Simulation summary

Task: estimate the AM05 result for Mg₂PN₃ [Cmc2₁].
Answer: calculated band gap 3.79 eV
Experimentally, Mg2PN3 (Cmc21) has a band gap of 5.0 eV (powder, diffuse reflectance).

Task: estimate the HSE06 result for Ga₂SeSTe [Cc].
Answer: calculated smallest direct gap 2.874 eV and median energy of the optical transitions 6.000 eV

Q: What does r²SCAN give for rubidium magnesium cadmium fluoride (Rb₂MgCdF₆) [Fm-3m]?
A: The volume is 15.1 Å³ per atom.

Task: estimate the MS-PBEl result for alpha-tungsten carbide.
Answer: volume 10.4 Å³ per atom
When it is measured, the volume is 10.38 Å³/atom (diffraction).

Q: What does LDA give for ordered SnTe₀.₂₅S₁.₇₅ [P3m1] (remark: doubtful: it includes the strain energy of another functional's geometry)?
A: The energy of formation is -0.45 eV per atom.

Task: estimate the HSE06 result for molybdenum tin sulfide (MoSn₂S₆) [P-31m].
Answer: calculated band gap 0.00 eV

Task: estimate the r2SCAN+D3(BJ) result for GaIn₃TeSe₃ [R3m] (-2.4% uniaxial strain along [11-20]).
Answer: volume 29.4 Å³ per atom

Q: What does r²SCAN give for CdAg₂SiS₃Te [Cm] (+1.6% biaxial strain in the (001) plane)?
A: The volume is 24.4 Å³ per atom.